Simulation summary

* InYSn₂ in P4/mmm: GGA-PBEsol theoretical electronic band gap 0.00 eV
* VRuNiAu in Pmmm, using the VRuPtAu cell parameters: r²SCAN (remark: doubtful) theoretical electronic band gap 0.00 eV
* MgYAu2Cd2 in P-3m1, +0.5% biaxial strain in the (0001) plane: HSE theoretical electronic band gap 0.00 eV
* V₆Mo₃MnCr₂ in Cmmm: HISS theoretical electronic band gap 0.00 eV
* A15 Nb₃Ir: TASK theoretical electronic band gap 0.00 eV; vs experiment: band gap = 0 eV (a metal, no gap)
* Cu3AgCl4 in I-42m, -0.8% biaxial strain in the (001) plane: r²SCAN theoretical electronic band gap 0.77 eV
* Al4SbP3 in Amm2: r²SCAN theoretical electronic band gap 0.66 eV
* TaMoCoPt in Pmmm: GGA-PBEsol theoretical electronic band gap 0.00 eV